Simulation summary

DFT (r2SCAN) predicts that zinc cyanamide (No. 166) has a computed energy band gap of 2.51 eV. Experimentally, ZnCN2 (I-42d) has a band gap of 4.32 eV (indirect gap).

hybrid DFT (HSE06) predicts that K<sub>3</sub>InI<sub>4</sub> (No. 139) (+2% uniaxial strain along [100]) has a computed energy band gap of 2.90 eV.